Simulation summary

Calculations on Ge4SSeTe2 in Pm (-1% biaxial strain in the (010) plane) with DFT (PBEsol) yield a volume per atom of 23 Å^3/atom.
Calculations on B1 ZrN with RPBE yield a volume per atom of 12 Å^3/atom. As measured, ZrN (Fm-3m) has a volume of 11.99 Å³/atom (diffraction).
With GFN1-xTB (tight binding), we obtain for Ge3C in P3m1 a volume per atom of 18 Å^3/atom.
With PET-OMAD-S (machine-learned potential), we obtain for Ti$_{2}$PBr in P$\bar{6}$m2, no. 187 ((0001) biaxial strain, ε = +2%) a volume per atom of 17 Å^3/atom.
Calculations on LaZn$_{2}$ in P6/mmm, no. 191 (pressurized to 3 GPa) with PET-OMat-S (machine-learned potential) yield a volume per atom of 22 Å^3/atom. As measured, LaZn2 (Imma) at ambient pressure has a volume of 23.00 Å³/atom (diffraction).
Calculations on hexagonal CsMgCl3 in P63/mmc (+1% biaxial strain in the (0001) plane) with PET-OMat-S+D3(BJ) (machine-learned potential) yield a volume per atom of 29 Å^3/atom.
With DFT (LDA), we obtain for Pb$_{2}$SnZn$_{2}$S$_{5}$ in R3m, no. 160 a volume per atom of 21 Å^3/atom.
With SevenNet-0 (machine-learned potential), we obtain for Si$_{2}$GeO$_{6}$ in C2, no. 5 a volume per atom of 14 Å^3/atom.
With GFN1-xTB (tight binding), we obtain for SnSi$_{5}$C$_{6}$ in C2, no. 5 a volume per atom of 12 Å^3/atom.
Calculations on Mo$_{6}$PtAl in Pm$\bar{3}$, no. 200 ((110) biaxial strain, ε = -0.8%) with DFT (PBEsol) yield a volume per atom of 15 Å^3/atom.
With vdW-DF2, we obtain for Mo2Pt3Pd in Pmm2 (+2% biaxial strain in the (001) plane) a volume per atom of 17 Å^3/atom.
With DFT (PBE), we obtain for BiHF$_{2}$ in P4/mmm, no. 123 a volume per atom of 22 Å^3/atom.
With PET-OMat-S+D3(BJ) (machine-learned potential), we obtain for CsK$_{2}$ScV$_{2}$O$_{8}$ in P$\bar{3}$m1, no. 164 a volume per atom of 16 Å^3/atom.
Calculations on Sr2ScNbO6 in P4/mmm with PW91 yield a volume per atom of 14 Å^3/atom.
With DFT (PBEsol), we obtain for Ti2ZrNbGe2Si6 in C222 (-1.6% biaxial strain in the (010) plane) a volume per atom of 15 Å^3/atom.
Calculations on BiCrO$_{3}$ in P4mm, no. 99 (pressurized to 6 GPa) with DFT (LDA) yield a volume per atom of 11 Å^3/atom. When BiCrO3 (C2/c) at ambient pressure is measured, the volume is 11.77 Å³/atom (50 K, diffraction).